Calculated properties

formula & symmetry & case & method & remark & volume per atom [A^3/atom] & experimental value \\
\hline
tetragonal Mg₂SeTe & I4̄2d, tetragonal & +1.2% isotropic strain within the (001) plane & MACE-MPA-0 (machine-learned potential) & - & 30.6 & - \\
orthorhombic Sr₂ZnCuO₄ & Amm2, orthorhombic & - & BLYP & doubtful & 14.7 & - \\
tetragonal RbNaBe₂P₂ & P4mm, tetragonal & - & r2SCAN+D4 & - & 19.6 & - \\
ScMoFe4 & F-43m & - & DFT-PBEsol & - & 12.5 & - \\
Ba4P2ClBr & P2/m & - & r2SCAN+D4 & - & 36.3 & - \\
Lu3CuO6 & P-1 & +3% uniaxial strain along [100] & r2SCAN+D4 & - & 12.2 & - \\
BiPO4 & Cmcm & - & DFT-r2SCAN & - & 13.4 & BiPO4 (P21/m): volume = 13.44 Å³/atom (diffraction) \\
MgYNi2Si2 & P-3m1 & - & DFT-r2SCAN & - & 15.6 & - \\